- MnNi5Cu6 (Immm), at 3 GPa: r2SCAN a-axis lattice constant 3.522 Å, lattice parameter b 7.103 Å, unit-cell edge length c 10.58 Å, ρ 9.159 g/cc, average distance from each atom to its closest neighbor 2.467 Å, minimum first-shell distance around Ni 2.458 Å
- Sc2CoSiGe (C2/m): r2SCAN a-axis lattice constant 9.899 Å, lattice parameter b 3.950 Å, unit-cell edge length c 9.538 Å, ρ 5.074 g/cc, average distance from each atom to its closest neighbor 2.481 Å, lattice parameter β (conventional cell) 118.8 °
- Ru2NiCu2Al5 (Cm): r2SCAN a-axis lattice constant 11.97 Å, lattice parameter b 4.139 Å, unit-cell edge length c 6.888 Å, ρ 6.104 g/cc, average distance from each atom to its closest neighbor 2.451 Å, lattice parameter β (conventional cell) 123.6 °
- MnFe4Pt4Ni (P4mm): PBEsol a-axis lattice constant 2.682 Å, unit-cell edge length c 18.18 Å, ρ 14.19 g/cc, average distance from each atom to its closest neighbor 2.606 Å
- cubic Hf3N4 (I-43d): HSE06 a-axis lattice constant 6.695 Å, ρ 13.09 g/cc, average distance from each atom to its closest neighbor 2.198 Å, minimum first-shell distance around Hf 2.198 Å, maximum first-shell bond length around hafnium 2.447 Å [expt.: a = 6.702 Å (powder), density 13.06 g/cm³ (cubic (c-Hf3N4))]
- La2NiO4 (Cmce), at 5 GPa: PBEsol a-axis lattice constant 5.266 Å, lattice parameter b 12.67 Å, unit-cell edge length c 5.266 Å, ρ 7.571 g/cc, average distance from each atom to its closest neighbor 2.112 Å, minimum first-shell distance around O 1.862 Å [expt.: La2NiO4 (Cmce): a = 5.432, b = 12.488, c = 5.528 Å (diffraction, on the paper's own axes); La2NiO4 (Fmmm) at ambient pressure: density 7.02 g/cm³ (powder, 298 K, from literature cell parameters, X-ray density)]
- GaAlSTeSe (P1), -1% biaxial strain in the (100) plane: r2SCAN a-axis lattice constant 6.905 Å, lattice parameter b 7.945 Å, unit-cell edge length c 10.40 Å, ρ 4.223 g/cc, average distance from each atom to its closest neighbor 2.334 Å, minimum first-shell distance around Ga 2.206 Å
- Hf4Co2NiPt (Pm), at 20 GPa: r2SCAN a-axis lattice constant 5.065 Å, lattice parameter b 4.041 Å, unit-cell edge length c 6.157 Å, ρ 15.12 g/cc, average distance from each atom to its closest neighbor 2.562 Å, minimum first-shell distance around Ni 2.586 Å
- Fe2Co4Si3Ge (Pmm2), -2% uniaxial strain along [001]: PBEsol a-axis lattice constant 3.754 Å, lattice parameter b 4.846 Å, unit-cell edge length c 6.377 Å, ρ 7.219 g/cc, average distance from each atom to its closest neighbor 2.320 Å, minimum first-shell distance around Si 2.274 Å
- Ge3Se2S (Amm2): r2SCAN+rVV10 a-axis lattice constant 3.720 Å, lattice parameter b 9.021 Å, unit-cell edge length c 8.239 Å, ρ 4.900 g/cc, average distance from each atom to its closest neighbor 2.495 Å, minimum first-shell distance around Se 2.504 Å
- In2GaSe2S (P3m1): r2SCAN+D3(BJ) a-axis lattice constant 3.878 Å, unit-cell edge length c 24.63 Å, ρ 5.067 g/cc, average distance from each atom to its closest neighbor 2.544 Å, minimum first-shell distance around Ga 2.498 Å, maximum first-shell bond length around gallium 2.618 Å
- SnSi4C5 (P3m1): r2SCAN a-axis lattice constant 3.176 Å, unit-cell edge length c 13.08 Å, ρ 4.233 g/cc, average distance from each atom to its closest neighbor 1.901 Å
- Sn2MnSe3S3 (Cm), +1% biaxial strain in the (001) plane: r2SCAN+rVV10 a-axis lattice constant 13.75 Å, lattice parameter b 3.702 Å, unit-cell edge length c 8.714 Å, ρ 4.875 g/cc, average distance from each atom to its closest neighbor 2.524 Å, minimum first-shell distance around Se 2.518 Å
- Sr2Bi2O7 (Imma): r2SCAN a-axis lattice constant 7.830 Å, lattice parameter b 10.83 Å, unit-cell edge length c 7.910 Å, ρ 6.983 g/cc, average distance from each atom to its closest neighbor 2.160 Å
- SrPbPBr (Pmm2): rVV10 a-axis lattice constant 4.249 Å, lattice parameter b 4.957 Å, unit-cell edge length c 7.843 Å, ρ 4.078 g/cc, average distance from each atom to its closest neighbor 2.852 Å
- ScInAl2N4 (Cmmm), at 6 GPa: HSE06 a-axis lattice constant 6.088 Å, lattice parameter b 8.620 Å, unit-cell edge length c 3.067 Å, ρ 5.566 g/cc, average distance from each atom to its closest neighbor 2.144 Å
- litharge (PbO): r2SCAN+rVV10 a-axis lattice constant 3.991 Å, unit-cell edge length c 4.989 Å, ρ 9.327 g/cc, average distance from each atom to its closest neighbor 2.322 Å, minimum nearest-neighbour distance for Pb 2.322 Å [expt.: a = 3.967, c = 4.994 Å (30 K, diffraction), density 9.334 g/cm³ (litharge, 300 K, X-ray cell volume)]
- Ti3AuIn2 (P4/mmm): r2SCAN a-axis lattice constant 2.979 Å, unit-cell edge length c 12.33 Å, ρ 8.652 g/cc, average distance from each atom to its closest neighbor 2.906 Å, minimum first-shell distance around In 2.979 Å, maximum first-shell bond length around indium 3.000 Å
- Fe7Pt2Co5 (P4/mmm), at 12 GPa: PBEsol a-axis lattice constant 2.677 Å, unit-cell edge length c 21.69 Å, ρ 11.49 g/cc, average distance from each atom to its closest neighbor 2.410 Å, minimum first-shell distance around Pt 2.618 Å, maximum first-shell bond length around platinum 2.677 Å
- wolframite NiWO4, at 6 GPa: r2SCAN a-axis lattice constant 4.525 Å, lattice parameter b 5.608 Å, unit-cell edge length c 4.878 Å, ρ 8.225 g/cc, average distance from each atom to its closest neighbor 1.874 Å, minimum first-shell distance around Ni 2.008 Å [expt.: NiWO4 (P2/c): a = 4.599, b = 5.661, c = 4.907 Å (powder, on the paper's own axes)]
- PuRuB4 (Cmmm), +1% uniaxial strain along [010]: PBEsol (remark: not the ground state) a-axis lattice constant 7.312 Å, lattice parameter b 9.465 Å, unit-cell edge length c 3.460 Å, ρ 10.77 g/cc, average distance from each atom to its closest neighbor 1.983 Å, minimum first-shell distance around B 1.744 Å
- CH4N2S (P2_1/c), at 2 GPa: HSE06+D3 a-axis lattice constant 3.833 Å, lattice parameter b 6.801 Å, unit-cell edge length c 13.08 Å, ρ 1.491 g/cc, average distance from each atom to its closest neighbor 1.139 Å, minimum first-shell distance around S 1.617 Å [expt.: CH4N2S (P21/c): a = 4.237, b = 7.145, c = 13.009 Å (300 K, synchrotron X-ray powder diffraction, on the paper's own axes); CH4N2S (monoclinic, P21/c) at ambient pressure: density 1305 kg/m³ (298 K)]
- CoRhF6 (R-3): r2SCAN a-axis lattice constant 4.913 Å, unit-cell edge length c 13.51 Å, ρ 4.867 g/cc, average distance from each atom to its closest neighbor 1.943 Å
- In2O3 (C2/m), at 8 GPa: r2SCAN a-axis lattice constant 13.46 Å, lattice parameter b 3.268 Å, unit-cell edge length c 8.213 Å, ρ 7.800 g/cc, average distance from each atom to its closest neighbor 2.116 Å, minimum first-shell distance around In 2.054 Å [expt.: In2O3 (Ia-3) at ambient pressure: density 7.08 g/cm³ (298 K)]